DFT results

MgPbF6 (R-3, #148) | optPBE-vdW | volume per atom 14.0 Å³/atom; vs measured: volume 13.88 Å³/atom (diffraction)
TiAuIn2 (P4/mmm) | GGA-PBEsol | volume per atom 18.7 Å³/atom
LiCdCl3 (Pm-3m, #221) | r²SCAN | volume per atom 27.6 Å³/atom
Be3ZnSe4 (P-43m, #215), at 2.5 GPa | vdW-DF3-opt1 | volume per atom 17.8 Å³/atom
GaAlP2 (R3m), +0.75% biaxial strain in the (0001) plane | N12 | volume per atom 20.0 Å³/atom
Cu2GeS3 (Imm2, #44) | WC | volume per atom 18.3 Å³/atom
NiAuBi3 (P2_1/m, #11) | PET-OMat-S (machine-learned potential) | volume per atom 25.4 Å³/atom
Ge2ZrTiO8 (Imm2, #44) | r²SCAN | volume per atom 10.5 Å³/atom
Ti2Ru6B (Fm-3m, #225) | GGA-PBEsol | volume per atom 13.2 Å³/atom
Cu2SiSe2Te (Imm2, #44) | PET-MAD-S 1.6 (machine-learned potential) | volume per atom 22.5 Å³/atom
LaCuO2 (P6_3/mmc, #194) | AM05 | volume per atom 18.0 Å³/atom; vs measured: LaCuO2 (R-3m): volume 18.10 Å³/atom (diffraction)
BeMgSnSiP4 (I-4, #82) | r²SCAN | volume per atom 20.5 Å³/atom
La2Ag4Zn3In (Amm2, #38) | r²SCAN | volume per atom 21.9 Å³/atom
Pb5ZnS6 (P-3m1, #164) | GGA-PBEsol | volume per atom 23.9 Å³/atom
rock-salt CaO (Fm-3m, #225), (111) in-plane biaxial strain of -1% | rigid-ion Morse (force field) | volume per atom 13.5 Å³/atom; vs measured: unstrained CaO (Fm-3m): volume 13.95 Å³/atom (298 K, diffraction)
TiNbCuAl5 (P4/mmm, #123) | GGA-PBEsol | volume per atom 15.3 Å³/atom
AlB2 (P6/mmm, #191) | GGA-PBEsol | volume per atom 8.5 Å³/atom
Rb5K3S4 (Pm, #6) | mBEEF | volume per atom 34.5 Å³/atom
MnCo (Pmma, #51) | SOGGA | volume per atom 9.9 Å³/atom
SrGeSSe (P4/mmm) | r2SCAN0 | volume per atom 25.5 Å³/atom
tetragonal LaVO4, at 3 GPa | GGA-PBEsol | volume per atom 14.6 Å³/atom; vs measured: LaVO4 (P21/c) at ambient pressure: volume 13.90 Å³/atom (293 K, diffraction)
PdSn2 (Fm-3m, #225) | r²SCAN | volume per atom 22.7 Å³/atom; vs measured: PdSn2 (I41/acd): volume 21.37 Å³/atom (diffraction)
W2N3 (P6_3/mmc, #194) | optPBE-vdW | volume per atom 11.7 Å³/atom
antifluorite Sr2Si, (001) in-plane biaxial strain of +1.6% | GAM | volume per atom 37.1 Å³/atom; vs measured: unstrained Sr2Si (Pnma): volume 33.35 Å³/atom (diffraction)